Crystal  Symmetry  Method  Volume [Å³ per atom]  experiment
Bi$_2$AlS$_2$Cl$_5$  P-1  DFT-PBE  34.3  -
Mn$_2$CrF$_6$  C2/m  r2SCAN+U  12.8  -
Ti6CoSb  Pm-3  DFT-r2SCAN  16.3  -
AgBiS$_2$  R-3m  DFT-PBE  22.6  AgBiS2 (P-3m1): volume 22.79 Å³/atom (diffraction)
monoclinic ZrO$_2$  P2$_1$/c  DFT-r2SCAN  11.8  volume 11.70 Å³/atom (diffraction)
LiBaScP2  I-4m2  HSEsol  22.9  -
Ba$_2$SrAg$_3$P$_3$  P3m1  HSEsol  24.3  -
Li3La3Ir2O12  P1  DFT-r2SCAN  12.0  -
LiMoS2  P-1  r2SCAN+rVV10  15.2  volume 15.02 Å³/atom (diffraction)
Fe$_3$Si  P6$_3$/mmc  DFT-r2SCAN  11.4  Fe3Si (Fm-3m): volume 11.24 Å³/atom (diffraction)
KAuTe  P6$_3$/mmc  r2SCAN+rVV10  30.3  volume 30.36 Å³/atom (diffraction)
Cl$_2$O$_4$  P2$_1$  r2SCAN+D4  17.3  -